Computed values

[DFT (PBE)] hafnium tungsten vanadium oxide (HfWV2O8) (Pmmm, #47): net moment = 0.28 μB per atom
[DFT (PBEsol)] Co, slab cut parallel to the (001) plane, about 14 Å thick: net moment = 1.65 μB per atom
[DFT (PBEsol)] bcc Fe (Im-3m), (110) surface, 5.9 Å film: net moment = 2.52 μB per atom
[rev-vdW-DF2] Cr2MoS6 (C2/m), sheet, 1 layer: net moment = 0.12 μB per atom
[DFT (PBEsol)] TiHfZrNbO8 (Pmmm, #47): net moment = 0.03 μB per atom
[PW91] CoPdNi, (11-20) film, about 8 Å thick, with Fe for the outermost Pd: net moment = 1.27 μB per atom
[revPBE] Mn2ZnAl intermetallic (P4/mmm, #123): net moment = 1.30 μB per atom
[r2SCAN meta-GGA] Mn2SbAs (P-6m2): net moment = 1.73 μB per atom
[DFT (PBE)] ramsdellite MnO2, (001) surface plane, 4.6 Å film (remark: not the ground state): net moment = 1.00 μB per atom
[BLYP] Fe2CoAl intermetallic (P4/mmm, #123), (110) surface plane, 3.9 Å film: net moment = 1.60 μB per atom
[r2SCAN meta-GGA] FePtNi2 intermetallic (Pmmm, #47): net moment = 1.22 μB per atom
[DFT-LDA] samarium telluride (SmTe) (P63/mmc, #194), (10-10) surface plane, 7.6 Å film: net moment = 3.00 μB per atom
[MS2] CdCl2-type CoCl2, nanosheet, 1 layer: net moment = 1.00 μB per atom
[DFT-LDA] Cu3Au-type MnNi3, (111) surface plane, 8.2 Å film: net moment = 1.35 μB per atom
[DFT (PBE)] RuFe2Ni intermetallic (P4/mmm, #123), (110) surface plane, 8.4 Å film: net moment = 1.80 μB per atom
[LDA+U] Cr2F3Cl3 (R3), sheet, 1 layer: net moment = 0.75 μB per atom
[DFT (PBE)] PdNi intermetallic (Pmmn, #59): net moment = 0.53 μB per atom
[PW91] Eu2SeS (P4/mmm, #123): net moment = 3.47 μB per atom
[DFT (PBE)] Heusler Ni2MnSn, (110) surface plane, 4.3 Å film: net moment = 1.17 μB per atom
[DFT (PBE)] sodium thulium oxide (NaTmO2) (I41/amd, #141), (001) surface plane, 7.7 Å film: net moment = 0.50 μB per atom
[PBE+U] Li2CuW2O8 (P-1): net moment = 0.08 μB per atom
[DFT (PBEsol)] Pd2Ni3 intermetallic (Immm, #71), (001) surface plane, 20.3 Å film: net moment = 0.56 μB per atom
[DFT (PBEsol)] L10 FePd (P4/mmm), (110) surface, 7.6 Å film: net moment = 1.66 μB per atom
[r2SCAN meta-GGA] Fe2Ni3 intermetallic (Immm, #71): net moment = 1.57 μB per atom [expt.: Fe0.4Ni0.6 (alloy, Fm-3m): saturation moment per atom 1.5 μB (magnetisation)]